DFT results

With HSE, we obtain for LuBi$_2$O$_4$At (P4/mmm, tetragonal) a theoretical largest eigenvalue gap in the neighborhood of the Fermi level of 1.230 eV and a theoretical E$_{LUMO}$ − E$_{HOMO}$ of 1.230 eV.
Calculations on a Sb$_{\mathrm{Ge}}$ center in BaZrGeO$_5$ (C2/c, monoclinic) (1 in 4) with r²SCANh yield a theoretical largest eigenvalue gap in the neighborhood of the Fermi level of 2.268 eV, a theoretical E$_{LUMO}$ − E$_{HOMO}$ of 1.339 eV, a total magnetization of the cell of 1 Bohr magnetons and a maximum local spin moment of 0.206 Bohr magnetons.
Calculations on PdSe$_6$Br$_2$ (P$\bar{1}$, triclinic) with DD-r²SCANH yield a theoretical largest eigenvalue gap in the neighborhood of the Fermi level of 1.732 eV and a theoretical E$_{LUMO}$ − E$_{HOMO}$ of 1.732 eV.
Calculations on CsAlSe$_2$ (Ama2, orthorhombic) with HSE yield a theoretical largest eigenvalue gap in the neighborhood of the Fermi level of 3.706 eV and a theoretical E$_{LUMO}$ − E$_{HOMO}$ of 3.706 eV.
Calculations on In substituting for Sn in Mg3CdSn2O8 (C2/m) (1 in 4) with r²SCAN yield a theoretical largest eigenvalue gap in the neighborhood of the Fermi level of 1.917 eV and a theoretical E$_{LUMO}$ − E$_{HOMO}$ of 0.171 eV.
With HSEsol+SOC, we obtain for Ga$_3$As$_2$Sb (P2$_1$, monoclinic) a theoretical largest eigenvalue gap in the neighborhood of the Fermi level of 0.759 eV and a theoretical E$_{LUMO}$ − E$_{HOMO}$ of 0.759 eV.
With HSE, we obtain for a Sn$_{\mathrm{In}}$ center (next to 2 As and 2 P) in In$_2$Ga$_4$P$_3$As$_3$ (P1, triclinic) (1 in 4) a theoretical largest eigenvalue gap in the neighborhood of the Fermi level of 0.975 eV and a theoretical E$_{LUMO}$ − E$_{HOMO}$ of 0.000 eV.
With DD-RSH-CAM, we obtain for a V$_{\mathrm{B}}^{0}$ center in Ba$_2$SrB$_2$O$_6$ (C2/m, monoclinic) (33-atom cell) (remark: doubtful) a theoretical largest eigenvalue gap in the neighborhood of the Fermi level of 5.464 eV.
With r²SCAN+rVV10, we obtain for a neutral Cd vacancy in Pb4Cd2Se5Te (P-3m1) (36-atom cell) a theoretical largest eigenvalue gap in the neighborhood of the Fermi level of 0.851 eV and a theoretical E$_{LUMO}$ − E$_{HOMO}$ of 0.000 eV.
With BLYP, we obtain for ordered In$_{0.5}$Al$_{0.5}$P$_{0.25}$As$_{0.75}$ (P3m1, trigonal) a theoretical largest eigenvalue gap in the neighborhood of the Fermi level of 0.660 eV and a theoretical E$_{LUMO}$ − E$_{HOMO}$ of 0.660 eV.
With evGW0@r²SCAN, we obtain for orthorhombic SiSe$_2$ a theoretical largest eigenvalue gap in the neighborhood of the Fermi level of 3.393 eV and a theoretical E$_{LUMO}$ − E$_{HOMO}$ of 3.393 eV. Experiment gives SiSe2 (phase not stated) a band gap of 2.4 eV.
With r²SCAN, we obtain for TiGa$_6$AlAs$_8$ (P1, triclinic) (far pair) a theoretical largest eigenvalue gap in the neighborhood of the Fermi level of 0.301 eV and a theoretical E$_{LUMO}$ − E$_{HOMO}$ of 0.141 eV.
Calculations on a Se$_{\mathrm{Be}}$ center in beta-BeO (12.5% Se) with DSH yield a theoretical largest eigenvalue gap in the neighborhood of the Fermi level of 4.455 eV and a theoretical E$_{LUMO}$ − E$_{HOMO}$ of 4.455 eV. In the lab, undoped BeO (wurtzite, P63mc) shows a band gap of 10.63 eV (77 K, direct).
With B3PW91, we obtain for Ag$_2$ZnSnS$_4$ (I$\bar{4}$2m, tetragonal) a theoretical largest eigenvalue gap in the neighborhood of the Fermi level of 1.684 eV and a theoretical E$_{LUMO}$ − E$_{HOMO}$ of 1.684 eV.
With DD-r²SCANH, we obtain for In$_2$Al$_5$P$_4$Sb$_3$ (Cm, monoclinic) a theoretical largest eigenvalue gap in the neighborhood of the Fermi level of 1.264 eV and a theoretical E$_{LUMO}$ − E$_{HOMO}$ of 1.264 eV.
With HSE, we obtain for an As$_{\mathrm{S}}$ center (next to 2 S) in NaTlS$_3$ (Cm, monoclinic) (1 in 18) a theoretical largest eigenvalue gap in the neighborhood of the Fermi level of 1.205 eV, a theoretical E$_{LUMO}$ − E$_{HOMO}$ of 1.205 eV, a total magnetization of the cell of 1 Bohr magnetons and a maximum local spin moment of 0.262 Bohr magnetons.
Calculations on a Sb$_{\mathrm{P}}$ center in BeGePAs (Cc, monoclinic) (1 in 8) with DD-RSH-CAM yield a theoretical largest eigenvalue gap in the neighborhood of the Fermi level of 1.295 eV and a theoretical E$_{LUMO}$ − E$_{HOMO}$ of 1.295 eV.
With HSE, we obtain for a S$_{\mathrm{Te}}^{0}$ center (site 3 of 4) in ordered Hg$_{0.375}$Zn$_{0.625}$S$_{0.5}$Te$_{0.5}$ (Pm, monoclinic) (32-atom cell) a theoretical largest eigenvalue gap in the neighborhood of the Fermi level of 0.673 eV and a theoretical E$_{LUMO}$ − E$_{HOMO}$ of 0.673 eV.
With HSE, we obtain for KNaOsCl$_6$ (P312, trigonal) (remark: doubtful: the cells may differ in a second way, such as a distortion that only some of them made, so their differences needn't come from the stated change) a theoretical largest eigenvalue gap in the neighborhood of the Fermi level of 1.280 eV.
With DFT-LDA, we obtain for a Mg$_{\mathrm{Si}}$ center (6-fold site) in cubic Si$_3$N$_4$ (16.7% Mg) a theoretical largest eigenvalue gap in the neighborhood of the Fermi level of 2.409 eV and a theoretical E$_{LUMO}$ − E$_{HOMO}$ of 0.000 eV. As measured, undoped Si3N4 (cubic spinel, Fd-3m) has a band gap of 4.8 eV (powder, soft X-ray absorption and emission spectroscopy).
Calculations on a Cd$_{\mathrm{Lu}}$ center in LiLuC$_2$O$_6$ (R$\bar{3}$, rhombohedral) (1 in 4) with HSE12 yield a theoretical largest eigenvalue gap in the neighborhood of the Fermi level of 6.390 eV, a theoretical E$_{LUMO}$ − E$_{HOMO}$ of 0.000 eV, a total magnetization of the cell of 1 Bohr magnetons and a maximum local spin moment of 0.092 Bohr magnetons.
Calculations on B$_6$As$_5$Sb (Pm, monoclinic) with M06-HF yield a theoretical largest eigenvalue gap in the neighborhood of the Fermi level of 5.405 eV and a theoretical E$_{LUMO}$ − E$_{HOMO}$ of 5.405 eV.
Calculations on a Mo$_{\mathrm{W}}^{0}$ center (next to 6 Se) in ordered W$_{0.75}$Mo$_{0.25}$Se$_{1.5}$Te$_{0.5}$ (Imm2, orthorhombic) (24-atom cell) with rSCAN yield a theoretical largest eigenvalue gap in the neighborhood of the Fermi level of 0.831 eV and a theoretical E$_{LUMO}$ − E$_{HOMO}$ of 0.831 eV.
Calculations on In$_3$Ga$_3$P$_2$As$_4$ (P1, triclinic) with HSE yield a theoretical largest eigenvalue gap in the neighborhood of the Fermi level of 0.691 eV and a theoretical E$_{LUMO}$ − E$_{HOMO}$ of 0.691 eV.
With GGA-PBEsol, we obtain for a P$_{\mathrm{S}}^{0}$ center in NaPdPS$_4$ (Fmmm, orthorhombic) (28-atom cell) (remark: doubtful) a theoretical largest eigenvalue gap in the neighborhood of the Fermi level of 0.509 eV.
With GGA-PBEsol, we obtain for an Ag$_{\mathrm{Pd}}$ center in K$_2$PdF$_6$ (P$\bar{3}$m1, trigonal) (1 in 6) a theoretical largest eigenvalue gap in the neighborhood of the Fermi level of 1.311 eV and a theoretical E$_{LUMO}$ − E$_{HOMO}$ of 0.000 eV.
Calculations on a Bi$_{\mathrm{Te}}$ center (next to 5 Pb and 1 Sn) in Pb$_6$SnTe$_7$ (R$\bar{3}$, rhombohedral) (1 in 14) with HSE (remark: doubtful: the cells may differ in a second way, such as a distortion that only some of them made, so their differences needn't come from the stated change) yield a theoretical largest eigenvalue gap in the neighborhood of the Fermi level of 0.736 eV.
Calculations on an In$_{\mathrm{Ga}}$ center (site 4 of 5) in Ga$_5$AlNP$_5$ (Pm, monoclinic) (1 in 10) with HSE yield a theoretical largest eigenvalue gap in the neighborhood of the Fermi level of 0.973 eV and a theoretical E$_{LUMO}$ − E$_{HOMO}$ of 0.973 eV.
With r²SCAN, we obtain for a Ge$_{\mathrm{C}}$ center in BeCN$_2$ (I$\bar{4}$m2, tetragonal) (1 in 9) a theoretical largest eigenvalue gap in the neighborhood of the Fermi level of 3.017 eV and a theoretical E$_{LUMO}$ − E$_{HOMO}$ of 3.017 eV.
With HSE06+D3(BJ), we obtain for Ge substituting for Ga in AgGaP2Se6 (P-31c) (1 in 4) a theoretical largest eigenvalue gap in the neighborhood of the Fermi level of 0.805 eV and a theoretical E$_{LUMO}$ − E$_{HOMO}$ of 0.000 eV. When undoped AgGaP2Se6 (α, orthorhombic, Pbca) is measured, the band gap is 2.6 eV.
With HSE, we obtain for a P$_{\mathrm{Ga}}^{0}$ center (site 2 of 3) in InGa$_5$P$_4$As$_2$ (C222, orthorhombic) (24-atom cell) a theoretical largest eigenvalue gap in the neighborhood of the Fermi level of 0.413 eV and a theoretical E$_{LUMO}$ − E$_{HOMO}$ of 0.000 eV.
Calculations on a W$_{\mathrm{In}}$ center in orthorhombic InS (1 in 16) with r²SCAN (remark: doubtful: it relaxed to a cell whose proportions differ from the given one's by over 8%) yield a theoretical largest eigenvalue gap in the neighborhood of the Fermi level of 0.586 eV and a theoretical E$_{LUMO}$ − E$_{HOMO}$ of 0.586 eV. In experiments on undoped InS (β, orthorhombic, Pnnm), the band gap is 2.07 eV (indirect).